DFT results

* Fe3Co2PdNi6 (Pmm2): DFT-PBEsol N(E) within ~0.4 eV of EF 0.828 states/eV per atom, DOS spin polarization near EF -51.89 %, highest spin moment of any atom 2.908 Bohr magnetons
* MgZn2O3 (P-3m1), +0.8% biaxial strain in the (0001) plane: rigid-ion Morse (force field) mean atomic volume 9.3 Å^3/atom
* MgPtGa (P-62m): DFT-PBEsol N(E) within ~0.2 eV of EF 0.377 states/eV per atom, energy relative to the I4mm phase -80.32 meV per atom
* TaNbW2Co8 (P3m1), -3% axial strain in the [1-100] direction: DFT-r2SCAN N(E) within ~0.4 eV of EF 1.371 states/eV per atom, strain energy 14.45 meV per atom, uniaxial stress (tension positive) -12.79 GPa
* C10O10Tc2 (C2/c): r2SCAN+rVV10 (remark: doubtful) directionally averaged hole effective mass (harmonic mean) 4.684 m₀
* WCo2Pt (P4/mmm): r2SCAN-L mean atomic volume 12.9 Å^3/atom
* TlAlPo2 (I4/mcm), (001) biaxial strain, ε = +1.5%: HSEsol calculated min. direct gap 0.684 eV, median energy of optical transitions 3.458 eV
* ZnHfO3 (I4/mcm): DFT-HSE06 calculated min. direct gap 2.157 eV
* CaCuAsF (P4/nmm): DFT-r2SCAN mass per unit volume 5.021 g/cc, mean distance to the closest neighbouring atom 2.383 Å, lattice constant a 3.797 Å, c 9.065 Å, average distance from the Ca site to its 4 nearest neighbors 2.319 Å
* Mg3SnSe2Te2 (P4/mmm): PET-OMAD-S (machine-learned potential) lowest optical phonon frequency at Γ (imaginary shown as negative) -43.83 cm-1
* MnPt3O8 (R-3m): r2SCAN+rVV10 ΔHf -0.94 eV/atom
* scheelite LuVO4: DFT-r2SCAN mean atomic volume 11.4 Å^3/atom [measured: LuVO4 (I41/amd): volume = 12.80 Å³/atom (298 K, diffraction)]
* Cr6WSi (Pm-3): SevenNet-0 (machine-learned potential) bulk modulus B 229 GPa
* B7PAs2Sb4 (R3m): PET-OMAD-S (machine-learned potential) elastic stiffness constant C44 73.21 GPa, Poisson's ratio (Hill) 0.212, theoretical Vickers hardness (Hv, empirical model) 12.42 GPa, polycrystalline longitudinal sound velocity 6.325 km/s, vt (polycrystal) 3.824 km/s, ΘD (elastic) 502.9 K
* RbMgAuTe2 (I-4m2): DFT-PBEsol (remark: doubtful: the cell is unstable against strain in DFT) elastic stiffness constant C11 60.12 GPa, elastic stiffness constant C12 9.93 GPa, elastic stiffness constant C13 14.77 GPa, elastic stiffness constant C33 37.20 GPa, elastic stiffness constant C44 -21.69 GPa
* SPF3 (Pnma): rev-vdW-DF2 mean atomic volume 19.2 Å^3/atom
* La3LuCo4Sn2 (Amm2), at 1.5 GPa: BEEF-vdW magnetization M 0.20 μB/atom
* OsCl4 (Cmmm): rev-vdW-DF2 magnetization M 0.00 μB/atom
* ScAuGa (P-6m2): DFT (LDA) N(E) within ~0.2 eV of EF 0.656 states/eV per atom, average Fermi velocity 4.502 10⁵ m/s
* GePBr (P6_3mc): PBEsol+D3(BJ) (remark: doubtful: it relaxed to a cell whose proportions differ from the given one's by over 8%) mean atomic volume 21.2 Å^3/atom
* Ga2BPAs2 (Imm2), +3% biaxial strain in the (001) plane, other dimensions held: DFT-HSE06 calculated bandgap 1.04 eV
* SnZr3Se6Te2 (P3m1), 4.5 GPa: TASK N(E) within ~0.4 eV of EF 0.153 states/eV per atom
* EuNi2Sb2 (I4/mmm): DFT (LDA) calculated bandgap 0.00 eV
* Mo2Al3 (I4/mmm), (001) biaxial strain, ε = +2.4%: DFT-HSE06 mean atomic volume 15.7 Å^3/atom